Calculations on Ta dopant on the Hf site at the 180° (100) domain wall in orthorhombic Pca2_1 HfO2 (no sign change of the tetragonal X_2⁻ mode, polar layers in register, net charge +1, defect at fractional position (0, 0, 0) of the nonpolar parent, wall area 51 Å² per defect, wall migration by the shift-inside path (O stays in its cation tetrahedron)) with HSE06 on r2SCAN+rVV10 geometries (remark: not checked against measurements; the fixed cell favours places midway through a step; depends on the cell's width; uncorrected for its images' field, which can attract the wall) yield a barrier for the wall to step through the defect (easier direction) of 0.603 eV, a barrier for the wall to step through the defect (harder direction) of 0.603 eV, a highest overall climb for the wall to pass the defect (easier direction) of 0.603 eV and a highest overall climb for the wall to pass the defect (harder direction) of 0.603 eV.

With RPBE-D3(0) on r2SCAN+rVV10 geometries, we obtain for one H2O molecule on a freestanding h-BN monolayer with one hydrogen-passivated nanopore (a six-atom hexagon removed, 6 rim atoms, one H per rim atom) (remark: r2SCAN+rVV10 missed its lab check on the few such cases measured) an adsorption energy (in its physisorption well, negative if bound) of -0.236 eV.

Calculations on a C atom (bonded to H, C and N; one of 2 alike) of gaseous 1,3-dimethylimidazol-2-ylidene (IMe) (free molecule) with r2SCAN+rVV10 yield a bond length C-H of 1.08 Å, a bond length C-C of 1.35 Å and a bond length C-N of 1.38 Å.

With HSE06-D3(BJ)//r2SCAN+rVV10, we obtain for tricarbonyl(trimethylenemethane)ruthenium adsorbed on a full inhibitor layer of bis(dimethylamino)dimethylsilane (bound by SiMe2(NMe2)2 + H* → SiC4H12N* + C2H7N; 1.8 per nm²), less one molecule per cell, on amorphous Al2O3 surface bearing 7.2 OH groups per nm² (1.11 nm² periodic slab model) (remark: not checked against measurements; one patch of a glass that a learned potential made; the slab has a lower form) a molecular adsorption energy (negative if bound) of -0.84 eV.

With RPBE, we obtain for C diffusion along the coincidence interface of Rh(111) with Al-terminated α-Al2O3(0001) (matched at 3:1 surface cells, rotated by 30°, Al2O3 strained by -2.2% and -2.2%) (remark: the same calculation in r2SCAN missed its lab check; an idealized interface; the cell's two interfaces act on each other across the thin layer) an energy of the substitutional C above the most stable state of C there of 0.34 eV and an energy of the interstitial C above the most stable state of C there of 0.00 eV.

Calculations on a neutral V atom interacting with a neutral Sr atom in vacuum (lowest-energy electronic solution found, vs. two non-interacting atoms) with scalar-relativistic PBE0 (remark: not checked against measurements) yield an interaction energy (1.2 Å apart) of 52.16 eV, an interaction energy (1.3 Å apart) of 34.27 eV, an interaction energy (1.4 Å apart) of 22.60 eV, an interaction energy (1.5 Å apart) of 14.94 eV, an interaction energy (1.6 Å apart) of 9.826 eV and an interaction energy (1.8 Å apart) of 4.188 eV.

Calculations on the gas-phase reaction Hf(CH3O)3Cp + cyclo[NHSiH2NHSiH2] → Hf(NHSiH2NHSiH2(cyclo[CHCHCHCHCH]))(CH3O)3 (second reactant: a molecular model of a silazane ring of two Si; surface modeled: silicon nitride) with transition-state theory with Eckart tunneling on PBE0-D3(BJ)//ωB97X-D3(BJ) (remark: not checked against measurements; another of the model's groups binds in the highest saddle, which may lie too low; a structure keeps a stray imaginary mode) yield a log10 of the rate constant in cm³ molecule⁻¹ s⁻¹ (100 °C, high-pressure limit) of -23.6, a log10 of the rate constant in cm³ molecule⁻¹ s⁻¹ (200 °C, high-pressure limit) of -22.1, a log10 of the rate constant in cm³ molecule⁻¹ s⁻¹ (300 °C, high-pressure limit) of -21.0 and a log10 of the rate constant in cm³ molecule⁻¹ s⁻¹ (400 °C, high-pressure limit) of -20.3.

With r2SCAN+rVV10, we obtain for a free-standing (001) slab of polar orthorhombic (Pca21) Hf0.5Zr0.5O2 with 6 cation layers (polar axis c, Hf and Zr in alternate planes, at +3% biaxial strain, with 1 × (OH⁻ added on the positive face and H⁺ added on the negative face) per 28 Å² cell) (remark: not checked against measurements) a mean bond length of O bound to 2 cations (at the polarization's positive face) of 2.06 Å, a mean Bader charge of O bound to 2 cations (at the polarization's positive face) of -1.31 e, a mean bond length of O bound to 3 cations (at the polarization's positive face) of 2.17 Å, a mean Bader charge of O bound to 3 cations (at the polarization's positive face) of -1.27 e, a mean bond length of O bound to 4 cations (at the polarization's positive face) of 2.25 Å and a mean Bader charge of O bound to 4 cations (at the polarization's positive face) of -1.36 e.

Experimentally, RuSb (Pnma) has a = 5.961, b = 3.702, c = 6.58 Å (diffraction, on the paper's own axes). Calculations on orthorhombic RuSb in Pnma with RPBE yield a lattice constant a of 5.9299 Å, a lattice constant b of 3.8952 Å and a lattice constant c of 6.6477 Å.

Calculations on the gas-phase ligand exchange Al(C2H5)3 + SiH2Cl2 → Al(C2H5)2Cl + SiH2ClCH2CH3 with PBE0-D3(BJ)//ωB97X-D3(BJ) (remark: not checked against measurements) yield a reaction enthalpy at 298 K of -96.1 kJ/mol.

Calculations on Sr-doped polar orthorhombic ZrO2 (Pca2₁) with Sr on 3.12% of cation sites and charge-compensating vacancies on 1.56% of O sites ((111)-oriented film at -1% epitaxial strain, biaxial, one Zr31SrO63 special quasirandom structure, uniform switching through the t-phase) with r2SCAN+rVV10 yield a volume per cation site (at the transition state) of 33.93 Å³ and a calculated band gap (at the transition state) of 4.09 eV.

Calculations on the aqueous conversion of [In(C3H6NO3)(H2O)4]²⁺ (octahedral, singlet, ligand bound by 1 amine N and 1 carboxyl O, protonated at alcohol O) to [In(C3H7NO3)(OH)(H2O)4]²⁺ (octahedral, singlet, ligand bound by 1 carboxyl O, protonated at alcohol O and amine N) (balanced by liquid water; ligand, in any protonation state: L-serinate) with r2SCAN-D4/SMD//B3LYP-D4 with no outer waters (remark: not checked against measurements) yield a standard Gibbs energy change at 25 °C of 3.6 kJ/mol.

Calculations on the reconstructed clean β-Ga2O3(010) surface after adsorption of 7.3 HCl molecules per nm² (in-plane supercell area: 1.37 nm2) with RPBE//r2SCAN+rVV10 (remark: a rebuilt layer, which a real surface needn't reach) yield a shift of the vacuum level from the unmodified surface (against the potential deep in the slab) of 0.22 eV.

Calculations on antisite–interstitial pair (Zr_Al + Al_i) in cubic Zr3Al in Pm-3m (lowest-energy configuration found) with RPBE + dilute-defect thermodynamics (remark: not checked against measurements) yield an effective (Arrhenius) formation energy at 300 °C (stoichiometric crystal) of 3.95 eV, an effective (Arrhenius) formation energy at 300 °C (0.2 at.% excess Al) of 4.14 eV and an effective (Arrhenius) formation energy at 300 °C (0.2 at.% excess Zr) of 3.75 eV.

With ωB97M(2)//PBE0-D3(BJ), we obtain for the gas-phase reaction Rh(iPr-amd)(C2H4)2 + NH3 → Rh(NH2)(C2H4)2 + HiPr-amd (iPr-amd: N,N'-diisopropylacetamidinato) (remark: not checked against measurements; the saddle lies below the separated products; the barrier from the reactants' complex may be much higher) an activation enthalpy at 298 K (one step, from separated reactants) of 9.7 kJ/mol.

Calculations on an O atom (neighbours Zn at 1.95 Å (which has 5 O), In at 2.07 Å (5 O), In at 2.08 Å (6 O)) in amorphous InGaZnO4 (defect-free, melt-quenched sample 7, broadened by 1 eV, energy scale aligned to the experimental peak of ZnO) with r2SCAN with a full core hole (remark: such values missed their lab check; a learned potential made the glass) yield an onset of the O K-edge absorption (where the cross-section reaches 0.25 Mb) of 531.11 eV, a centroid of the O K-edge absorption (over 528 to 548 eV) of 538.30 eV, a peak energy of the O K-edge absorption (1st of 5 peaks) of 533.3 eV, a peak energy of the O K-edge absorption (2nd of 5 peaks) of 534.9 eV, a peak energy of the O K-edge absorption (3rd of 5 peaks) of 538.6 eV and a peak energy of the O K-edge absorption (4th of 5 peaks) of 540.9 eV.

Calculations on an In atom (neighbours O at 2.08, 2.12, 2.15, 2.17, 2.33 and 2.46 Å; nearest metal Zn at 2.97 Å; 5.21 Å from the defect) at an O vacancy (charge +1; the missing O was bonded to 4 Zn; nearest metals Zn at 1.8 Å, Zn at 1.9 Å, Zn at 2.0 Å, Zn at 2.5 Å and Zn at 3.2 Å) in amorphous In-Zn mixed oxide with a molar In-to-Zn ratio of 1:5 with r2SCAN (remark: not checked against measurements; a learned potential made the glass; this method's Ga and In couplings were 30 to 70% too small in two measured radicals; the isotropic part lacks core polarization; this form is never the stable one in HSE06) yield an isotropic ¹¹⁵In hyperfine coupling of 21.7 MHz, a principal ¹¹⁵In hyperfine value (smallest in size) of 19.6 MHz, a principal ¹¹⁵In hyperfine value (middle in size) of 19.8 MHz and a principal ¹¹⁵In hyperfine value (largest in size) of 25.8 MHz.

With PBEsol + Boltzmann transport with a constant relaxation time, we obtain for orthorhombic iodine in Immm (r2SCAN-optimized geometry with lattice parameters a < b < c) (remark: the same calculation in r2SCAN missed its lab check on Hall coefficients for a constant mean free path; without dispersion, so weakly bound layers or chains may lie too far apart; the lattice has imaginary phonons at 295 K in one or more functionals; a component's sign depends on the scattering that is assumed; so anisotropic that a polycrystal's value can lie far from the mean; numerically unsure, as it hardly conducts in one direction) an ordinary weak-field Hall coefficient at 295 K (negative if electron-like) (field along a) of 4.54 ×10⁻¹⁰ m³/C, an ordinary weak-field Hall coefficient at 295 K (negative if electron-like) (field along b) of -0.452 ×10⁻¹⁰ m³/C, an ordinary weak-field Hall coefficient at 295 K (negative if electron-like) (field along c) of 0.729 ×10⁻¹⁰ m³/C and an ordinary weak-field Hall coefficient at 295 K (negative if electron-like) (averaged over directions) of 1.61 ×10⁻¹⁰ m³/C.

With ωB97M-V//ωB97X-D3(BJ), we obtain for HCOOH → O2CH + H (gas phase) (parent molecule: formic acid) (remark: not checked against measurements) a bond dissociation energy at 0 K of 4.76 eV.

With RPBE//rev-vdW-DF2, we obtain for Ru(cymene)(chd) adsorbed on Ru(10-15) (chd: 1,3-cyclohexadiene, cymene: p-cymene) (remark: the same calculation in rev-vdW-DF2 missed its lab check on binding energies) a harmonic free energy of adsorption at 10 Pa (200 °C) of -0.67 eV, a harmonic free energy of adsorption at 10 Pa (300 °C) of -0.35 eV and a harmonic free energy of adsorption at 10 Pa (400 °C) of -0.04 eV.

Calculations on an Y-for-In substitution in monoclinic InAl7N8 in Cm (ordered alloy) with HSE06 (remark: the host's gap may be too narrow) yield a transition level above valence band (+1/0) of 0.28 eV and a transition level below conduction band (+1/0) of 4.27 eV.

With ωB97M(2)//PBE0-D3(BJ), we obtain for the gas-phase reaction TiMe4 + H2S → TiMe3(SH) + CH4 (remark: not checked against measurements; the barrier from the reactants' complex may be much higher) an activation enthalpy at 298 K (one step, from separated reactants) of 39.0 kJ/mol.

Calculations on a full inhibitor layer of pyridine (bound by pyridine → C5H4N* + ½ H2) on clean molybdenum (110) surface (1.54 nm² supercell, coverage of 4.6 molecules/nm²) with r2SCAN+rVV10 (remark: this method missed its lab check on layers' densities and losses) yield a mean reaction energy per molecule of -1.91 eV and a reaction energy of putting back the most weakly held molecule of -1.05 eV.

Calculations on the reaction [C4H4N]* + HfCp(NMe2)3 → NMe2* + [C4H4N]Hf(C5H5)(NMe2)2* (HfCp(NMe2)3 = (cyclopentadienyl)tris(dimethylamido)hafnium) at a full inhibitor layer of pyrrole (bound by pyrrole → C4H4N* + ½ H2; 4.0 per nm²), less one molecule per cell, on clean copper (111) surface (supercell area 1.48 nm², p_gas = 10 Pa) with transition-state theory on rev-vdW-DF2//r2SCAN+rVV10 (remark: not checked against measurements; from a constrained structure, not a true saddle; with estimated vibrations) yield a log10 of the rate constant of the reaction from the adsorbed state in s⁻¹ (250 °C) of 5.4.